First-principles data

antifluorite diberyllium carbide (+1.5% uniaxial strain along [110]) was studied in CHGNet 0.3.0 (machine-learned potential), where its cell volume per atom equals 7 Å^3/atom. In the lab, unstrained Be2C (Fm-3m) shows a volume of 6.77 Å³/atom (diffraction).
Cd2Zn3S3Se2 (R3m) was studied in PET-MAD-S 1.6 (machine-learned potential), where its cell volume per atom equals 23 Å^3/atom.
Within GGA-PBE, Ga$_2$Al$_2$PAs$_3$ (Cm) is found to have a cell volume per atom of 23 Å^3/atom.
AuCu$_2$I$_3$ (P3m1) was studied in PET-OMat-S (machine-learned potential), where its cell volume per atom equals 30 Å^3/atom.
Na$_2$PtO$_6$ (R$\bar{3}$) (at 1.5 GPa) was studied in PET-OMat-S+D3(BJ) (machine-learned potential), where its cell volume per atom equals 11 Å^3/atom.
Within rev-vdW-DF2, V3MoSe6Te2 (Pm) is found to have a cell volume per atom of 21 Å^3/atom.
Within GGA-PBEsol, Ga$_3$NAs$_2$ (Imm2) is found to have a cell volume per atom of 18 Å^3/atom.
Within PET-MAD-S 1.6 (machine-learned potential), hexagonal close-packed rhenium is found to have a cell volume per atom of 15 Å^3/atom. In the lab, it shows a volume of 14.71 Å³/atom (diffraction).
YSc$_4$AlN$_6$ (P4mm) (+2% biaxial strain in the (001) plane) was studied in GGA-PBEsol, where its cell volume per atom equals 12 Å^3/atom.
Within GGA-PBE, GaAl2B2N5 (R3m) (-2.4% uniaxial strain along [0001]) is found to have a cell volume per atom of 9 Å^3/atom.
tungsten dioxydifluoride (Pmc2$_1$) (-1% biaxial strain in the (100) plane) was studied in DFT-LDA, where its cell volume per atom equals 18 Å^3/atom.
Within PET-OMat-S (machine-learned potential), HfV$_2$C$_2$Si (P3m1) (-2.4% biaxial strain in the (0001) plane) is found to have a cell volume per atom of 12 Å^3/atom.